First-principles data

Q: What does LDA give for a (110)-oriented surface of Co2HfSc in P4/mmm (4.4 Å thick film)?
A: The magnetic moment per atom is 0.0 μB per atom.

Task: estimate the GGA-PBEsol result for BiMoO4 in Pnc2.
Answer: magnetic moment per atom 0.2 μB per atom

Q: What does r²SCAN give for MgNiPt2 in I4/mmm?
A: The magnetic moment per atom is 0.3 μB per atom.

Task: estimate the r²SCAN result for RhNi3Cu3 in Cm.
Answer: magnetic moment per atom 0.4 μB per atom

Q: What does r²SCAN give for the (010) surface of Ru3Co2Cu in Amm2 (6.6 Å film) (remark: doubtful)?
A: The magnetic moment per atom is 0.9 μB per atom.

Q: What does BEEF-vdW give for a (110)-oriented surface of Co2O7V2 in C2/m (9.8 Å thick film)?
A: The magnetic moment per atom is 0.5 μB per atom.

Task: estimate the GGA-PBEsol result for a (100)-oriented surface of CuF6Zr in C2/m (8.6 Å thick film).
Answer: magnetic moment per atom 0.1 μB per atom

Q: What does HSE12s give for Fe3MnNi in R3m?
A: The magnetic moment per atom is 2.7 μB per atom.

Q: What does GAM give for a (11-20)-oriented surface of FeSbZr in P63mc (10.8 Å thick film)?
A: The magnetic moment per atom is 0.6 μB per atom.

Task: estimate the HSE06 result for a (100)-oriented surface of InNi5 in Cmmm (5.5 Å thick film).
Answer: magnetic moment per atom 0.7 μB per atom

Task: estimate the GGA-PBEsol result for Pt3V in Pm-3m.
Answer: magnetic moment per atom 0.3 μB per atom
As measured, it has a saturation moment per atom of 0.025 μB (4.2 K, high-field magnetization to 150 kOe).

Task: estimate the HSE06 result for the (010) surface of SrFeO2Cl in C2/m (7.8 Å film) (remark: not the ground state).
Answer: magnetic moment per atom 1.0 μB per atom